Calculations on a (100)-oriented surface of NaBaAgSnSe$_4$ (I-4) (3.7 Å thick film) with mBEEF (remark: doubtful: it includes the strain energy of another functional's geometry) yield an E$_{surf}$ of 0.22 J m-2. Calculations on the (110) surface of Ca2PtAs2 (C2/m) (7.9 Å film) with PET-OMat-S (machine-learned potential) yield an E$_{surf}$ of 0.85 J m-2. With PBEsol, we obtain for GaNbO4 (I41md) a volume per atom of 10.9 Å^3/atom. In experiments on GaNbO4 (C2), the volume is 12.59 Å³/atom (diffraction). Calculations on the Br$_{\mathrm{S}}$ defect in Pt$_2$AgS$_4$ (I4$_1$/amd) (1/16 substitution) with r2SCAN yield a N(E) within ~0.4 eV of E$_F$ of 0.396 states/eV per atom. With r2SCAN, we obtain for a (110)-oriented surface of Sc$_5$Ru$_4$Rh (P4/mmm) (6.7 Å thick film) a mean nearest-neighbor separation of 2.717 angstrom, a slab thickness between the outermost nuclei of 4.531 angstrom and a minimum distance between any two atoms of 2.681 angstrom. Calculations on Cd substituting for Ti in BaTiO3 (Amm2) (1 in 8) with MACE-MPA-0+D3(BJ) (machine-learned potential) yield a substitutional energy of 8.43 eV. With MACE-MPA-0 (machine-learned potential), we obtain for the Na$_{\mathrm{Al}}$ defect in B8 AlAs (1/18 substitution) a substitutional energy of 0.66 eV. Calculations on Ti$_3$Ru$_4$Al (I4/mmm) with SOGGA yield a calculated E$_g$ of 0.00 eV. With HISS, we obtain for Hf$_6$Zr$_2$C$_4$N (C2/m) a calculated E$_g$ of 0.00 eV. Calculations on the (11-20) surface of TlCdCrCl6 (P312) (13.0 Å film) with r2SCAN yield a calculated E$_g$ of 1.70 eV. With PBEsol, we obtain for the (110) surface of MgCo3Al2 (P4/mmm) (4.0 Å film) a magnetic moment per atom of 0.59 μ_B/atom. With r2SCAN, we obtain for the Nb$_{\mathrm{Si}}$ defect in beta-Lu$_2$Si$_2$O$_7$ (1/6 substitution) a net spin magnetisation per cell of 1 Bohr magnetons. Calculations on the Sb$_{\mathrm{Bi}}$ defect in K$_4$ZnBi$_2$ (C222$_1$) (1/8 substitution) with PBEsol yield a calculated largest energy gap near the Fermi level of 0.511 eV and a calculated HOMO-LUMO energy gap ΔE$_{HL}$ of 0.511 eV. With PET-MAD-S 1.6 (machine-learned potential), we obtain for the neutral Si$_{\mathrm{Nb}}$ defect in NbSi$_4$C$_5$ (R3m) (relative to the pure elements, supercell of 40 atoms) a ΔE$_f$ of -0.10 eV. With r2SCAN, we obtain for the (100) surface of NaAcPb2S4 (I4/mmm) (11.8 Å film) an E$_{surf}$ of 0.32 J m-2. Calculations on the As$_{\mathrm{Se}}$ defect in HgZnSe$_2$ (P-4m2) (1/16 substitution) with SevenNet-l3i5 (machine-learned potential) yield a substitutional energy of 1.02 eV. With LDA, we obtain for a (110)-oriented surface of Zr$_3$GaN (Cmcm) (6.4 Å thick film) a work function of 3.63 eV. Calculations on the Sn$_{\mathrm{Ga}}$ defect (site 3 of 5) in Ga$_5$P$_4$Sb (Cm) (1/15 substitution) with PBEsol yield a substitutional energy of 1.54 eV. Calculations on the C$_{\mathrm{N}}$ defect (site 1 of 9) in BiN$_9$ (P-1) (1/36 substitution) with DD-RSH-CAM (remark: doubtful) yield a calculated largest energy gap near the Fermi level of 2.694 eV. Calculations on a (100)-oriented surface of InGa$_2$Al$_3$P$_6$ (C2) (17.6 Å thick film) with PBEsol yield an E$_{surf}$ of 0.92 J m-2. Calculations on Y$_6$Au$_4$AlGa (I4/mmm) with HSE06 yield a volume per atom of 23.3 Å^3/atom. With optB88-vdW, we obtain for HfTi5In6 (Immm) (remark: doubtful: it includes the strain energy of another functional's geometry) an enthalpy of formation of -0.14 eV atom⁻¹. With PBEsol, we obtain for Sr substituting for Ba in BaMg2Ga6 (Immm) (1 in 4) a N(E) within ~0.4 eV of E$_F$ of 0.328 states/eV per atom. Calculations on the (001) surface of MoPd2 (Cmcm) (11.1 Å film) with HSE06 yield a work function of 4.91 eV. With v2-sregTM, we obtain for SmRu$_2$Ge$_2$ (I4/mmm) a N(E) within ~0.2 eV of E$_F$ of 1.228 states/eV per atom, a near-E$_F$ spin polarization of 51.05 % and a maximum atom-resolved spin moment of 5.266 Bohr magnetons. With HSE06, we obtain for a (001)-oriented surface of Ti$_6$AuGa$_5$ (Immm) (11.8 Å thick film) (remark: doubtful: it includes the strain energy of another functional's geometry) an E$_{surf}$ of 1.74 J m-2. Calculations on the neutral V$_{\mathrm{Tl}}$ defect in BaTl$_2$Cr$_2$O$_8$ (R-3m) (supercell size: 26 atoms) with LDA+U (remark: doubtful) yield a net spin magnetisation per cell of 0.000 Bohr magnetons and a maximum atom-resolved spin moment of 0.000 Bohr magnetons. Calculations on Ag$_3$Cu$_7$ (P4/mmm) with HSE06 (remark: doubtful: it includes the strain energy of another functional's geometry) yield an enthalpy of formation of 0.05 eV atom⁻¹. With PBEsol, we obtain for a (110)-oriented surface of Mg$_4$Pd$_5$Au (P4/mmm) (6.8 Å thick film) a calculated E$_g$ of 0.00 eV. With PBEsol, we obtain for the Ir$_{\mathrm{Rh}}$ defect in MgZrRh (Pnma) (1/8 substitution) a substitutional energy of -0.23 eV. With HSE06, we obtain for the neutral V$_{\mathrm{S}}$ defect (site 3 of 4) in Ge$_2$SSe (Cm) (supercell size: 48 atoms) a calculated HOMO-LUMO energy gap ΔE$_{HL}$ of 0.000 eV. Calculations on a (0001) film of Ni2Sn3 (about 12 Å thick, with Al for the outermost Sn) with HSE12s (remark: doubtful) yield a N(E) within ~0.2 eV of E$_F$ of 0.363 states/eV per atom.